Simulation summary

Calculations on Sr3Au2Sn7 in P2/m with r2SCAN yield an average volume per atom of 28 Å³ per atom.
Calculations on Fr₂LiAlBi₂ in Ibam, #72 with r2SCAN+rVV10 yield an average volume per atom of 37 Å³ per atom.
With r2SCAN+rVV10, we obtain for Ba8SbAs3Br4 in R-3m an average volume per atom of 39 Å³ per atom.
Calculations on SrLa2SnC in P4/mmm with r2SCAN yield an average volume per atom of 29 Å³ per atom.
Calculations on Sc3CoGa5 in P-62m with r2SCAN yield an average volume per atom of 17 Å³ per atom.
With r2SCAN+rVV10, we obtain for Ag₃PtI₂Br₆ in C2/m, #12 an average volume per atom of 28 Å³ per atom.
With r2SCAN, we obtain for Zr₆IrPd₅ in Immm, #71 an average volume per atom of 19 Å³ per atom.
With r2SCAN, we obtain for Sr2La3NpN6 in C2/m an average volume per atom of 18 Å³ per atom.
Calculations on NaPb₂PuO₆ in R3, #146 with r2SCAN+U yield an average volume per atom of 15 Å³ per atom.
With r2SCAN, we obtain for CaHf₂Pt₂ in I4/mmm, #139 an average volume per atom of 23 Å³ per atom.
Calculations on Hf₄Co₅Zn in P4/mmm, #123 with r2SCAN yield an average volume per atom of 15 Å³ per atom.
Calculations on Li₂Tl₂NpTe₄ in C2/m, #12 with r2SCAN+rVV10 yield an average volume per atom of 31 Å³ per atom.
With r2SCAN, we obtain for Ca2PdSi in P21/m an average volume per atom of 25 Å³ per atom.
Calculations on In₂Sn₃Bi₂ in Pnnm, #58 with r2SCAN+rVV10 yield an average volume per atom of 29 Å³ per atom.
With r2SCAN, we obtain for La₂FeNiGe₄ in Amm2, #38 an average volume per atom of 20 Å³ per atom.
Calculations on Cs₂RbNiBr₆ in P3̄m1, #164 with r2SCAN+U+rVV10 yield an average volume per atom of 39 Å³ per atom.
With r2SCAN, we obtain for Ra₃TiO₅ in I4/mcm, #140 an average volume per atom of 19 Å³ per atom.
Calculations on C₁₃H₁₇BO₃ in P1̄, #2 with r2SCAN+rVV10 yield an average volume per atom of 9 Å³ per atom.
With r2SCAN, we obtain for Sr₃ZnRhO₆ in R3̄c, #167 an average volume per atom of 13 Å³ per atom. In the lab, it shows a volume of 13.48 Å³/atom (diffraction).
Calculations on Ag2ZnIn in P4mm with r2SCAN yield an average volume per atom of 18 Å³ per atom.
With r2SCAN+rVV10, we obtain for RbCr₂Se₄ in C2/m, #12 an average volume per atom of 26 Å³ per atom.
Calculations on Pd₂PtSb in P4/mmm, #123 with r2SCAN yield an average volume per atom of 16 Å³ per atom.
With r2SCAN, we obtain for LiBa₂TcN₄ in P2₁/m, #11 an average volume per atom of 17 Å³ per atom.
With r2SCAN, we obtain for RuAl4 in Cm an average volume per atom of 15 Å³ per atom.